DFT results

With PET-OMat-S (machine-learned potential), we obtain for the $\mathrm{Te_{S}}$ defect in zinc-blende ZnS (1 out of 16) a substitution energy of 1.1 eV. With SevenNet-0 (machine-learned potential), we obtain for Al substituting for Ti in Ag2Cu2TiS4 (space group I-42m) (1 in 4) a substitution energy of 1.9 eV. With HSE06 hybrid DFT, we obtain for the (11$\bar{2}$0) face of ZnHfN$_2$ (space group R$\bar{3}$m, rhombohedral) (5.0 Å slab) a surface energy of 1.6 J/m2. Calculations on the (100) surface of V7Rh (space group I4/mmm) (10.4 Å film) with rMS-RPBEl yield a computed band gap of 0.0 eV. Calculations on the $\mathrm{Pd_{Cu}}$ defect in delafossite copper gallium oxide (space group R$\bar{3}$m, rhombohedral) (dopant: Pd, 7.69%) with PBE0 (remark: doubtful) yield a computed widest gap near the Fermi level of 2.042 eV. As measured, undoped CuGaO2 (R-3m) has a band gap of 2.55 eV (powder, optical absorption). Calculations on Li2IrBr4Cl2 (space group P-1) with DFT-LDA yield a density of states within about 0.4 eV of the Fermi level of 0.638 states/eV per atom. With r2SCAN meta-GGA, we obtain for the $\mathrm{Ge_{Ga}}$ defect in ScPtGa (space group P31m, trigonal) (1 out of 9) a lattice constant a of 7.204 Å, a lattice constant c of 3.456 Å, a mean distance from the doped site to its 10 nearest neighbours of 2.864 Å and a change in volume per atom of -0.105 %. With DFT (PBEsol), we obtain for Mo substituting for Si (site 5 of 5) in 15R-SiC (space group R3m) (2.86% Mo) a net spin moment of the cell of 2 μB and a largest spin moment on one atom of 0.980 μB. With TPSS, we obtain for the neutral $\mathrm{Vac_{In}}$ defect in Mg$_4$In$_2$N (space group I4$_1$/amd, tetragonal) (28-atom supercell) a density of states within about 0.4 eV of the Fermi level of 0.245 states/eV per atom. Calculations on the (100) face of VMoRu (space group P4/nmm, tetragonal) (7.5 Å slab) with HSEsol (remark: doubtful: it includes the strain energy of another functional's geometry) yield a surface energy of 3.4 J/m2. Calculations on Sc$_6$Ru$_5$Sn (space group C2/m, monoclinic) with r2SCAN+SOC yield a density of states within about 0.4 eV of the Fermi level of 0.405 states/eV per atom. Calculations on the (010) face of TiCoAl$_4$ (space group Amm2, orthorhombic) (3.9 Å slab) with HSE12 yield a density of states within about 0.2 eV of the Fermi level of 0.448 states/eV per atom. With DFT (PBEsol), we obtain for the (11$\bar{2}$0) face of Ca$_2$NH (calcium nitride hydride) (space group R$\bar{3}$m, rhombohedral) (10.6 Å slab) an ionization potential of 2.9 eV. With PET-OMat-S (machine-learned potential), we obtain for Mg$_3$ZnC$_4$N$_8$ (space group C2, monoclinic) a shear modulus (Hill average) of 17.62 GPa, a Young's modulus (Hill average) of 48.26 GPa, a highest zone-centre vibration of the computed cell of 2112 cm⁻¹, an energy of mixing from ZnCN2 and MgCN2 in the I-42d structure of 0.760 meV/atom, a Poisson's ratio (Hill average) of 0.369 and a longitudinal speed of sound in a polycrystal of 6.228 km/s. Calculations on the (10-10) surface of Y2Ni3Cu (space group P63/mmc) (13.2 Å film) with DFT (PBEsol) yield a density of states within about 0.2 eV of the Fermi level of 0.679 states/eV per atom. Calculations on A15 tantalum metal with MS-B86bl yield a volume of 18 Å³/atom. In experiments on Ta (P-421m), the volume is 18.41 Å³/atom (diffraction). Calculations on the $\mathrm{O_{N}}$ defect (next to 6 Ta) in Ta$_2$NbCN$_2$ (space group P3m1, trigonal) (1 out of 8) with DFT (PBEsol) yield a substitution energy of -1.4 eV. With r2SCAN meta-GGA, we obtain for Sr$_3$CaPd$_4$Ag$_4$ (space group Pmm2, orthorhombic) a density of 7.516 g/cm³, a mean distance to the nearest neighbour of 2.949 Å, a lattice constant a of 5.550 Å, a lattice constant b of 5.795 Å, a lattice constant c of 7.969 Å and a mean distance from Ca to its 16 nearest neighbours of 3.338 Å. With r2SCAN meta-GGA, we obtain for NaCu$_4$S$_4$ (space group P$\bar{3}$m1, trigonal) a density of states within about 0.4 eV of the Fermi level of 0.257 states/eV per atom. Calculations on the $\mathrm{Al_{Si}}$ defect (site 2 of 4) in Ba$_2$Mg$_3$Si$_4$ (space group P$\bar{1}$, triclinic) (1 out of 16) with r2SCAN+SOC yield a density of states within about 0.4 eV of the Fermi level of 0.230 states/eV per atom. Calculations on the (10$\bar{1}$0) face of PdNiF$_6$ (space group R$\bar{3}$, rhombohedral) (4.3 Å slab) with r2SCAN meta-GGA yield a work function of 8.3 eV. Calculations on SrMg4Pd2 (space group P42/mnm) with r2SCAN meta-GGA yield a lattice constant a of 8.418 Å and a lattice constant c of 4.333 Å. Calculations on the neutral $\mathrm{H_{i}}$ defect in La$_2$Pd$_3$Ga$_4$Sn (space group P$\bar{4}$m2, tetragonal) (30-atom supercell) with HSE03 yield a density of states within about 0.4 eV of the Fermi level of 0.429 states/eV per atom. Calculations on the $\mathrm{Hf_{Zr}}$ defect in Zr$_4$Ru$_7$Si$_6$ (space group Im$\bar{3}$m, cubic) (1 out of 8) with HSEsol yield a density of states within about 0.4 eV of the Fermi level of 0.314 states/eV per atom.